crystal & symmetry & case & functional & remark & result & measured \\
\hline
CeNi$_{5}$Ga$_{3}$ & Cmcm, No. 63 & - & r2SCAN meta-GGA & - & volume 14.8 Å^3/atom & - \\
NaNb$_{2}$Se$_{3}$S & P3m1, No. 156 & - & r2SCAN+rVV10 & - & mass density 5.36 g/cm³; crystal binding energy relative to isolated atoms 4.86 eV per atom; DOS at E$_{F}$ 0.46 per eV per atom & - \\
VMoN$_{2}$ & P6$_{3}$/mmc, No. 194 & - & r2SCAN meta-GGA & - & volume 9.2 Å^3/atom & - \\
CsZnSb & P6$_{3}$/mmc, No. 194 & - & r2SCAN meta-GGA & - & calculated band gap 0.84 eV & - \\
AgNbF$_{7}$ & P1, No. 1 & - & r2SCAN meta-GGA & the magnetic order is undecided & magnetic moment 0.11 μ_B/atom & - \\
cubic perovskite strontium manganite & - & double counting: following, kelvin: 600 & PBEsol+DMFT at 600 K, paramagnetic & - & band gap of the paramagnetic state from DMFT 1.4 eV; largest long-lived local moment of the paramagnet along a single axis from dynamical mean-field theory 2.9 Bohr magnetons; maximum instantaneous local moment along a single axis (DMFT) 3.12 Bohr magnetons & SrMnO3 (4H hexagonal perovskite, P63/mmc): band gap 2.5 eV (film, UV-Vis transmission) \\
RbOH·2H2O & P4mm & - & r2SCAN meta-GGA & - & enthalpy of formation -1.22 eV per atom & RbOH(H2O)2 (phase not stated): formation enthalpy -250.8 kcal/mol (298 K) \\
Er$_{4}$InSb$_{5}$ & R$\bar{3}$m, No. 166 & - & r2SCAN meta-GGA & 4f moments left out & magnetic moment 0.00 μ_B/atom & - \\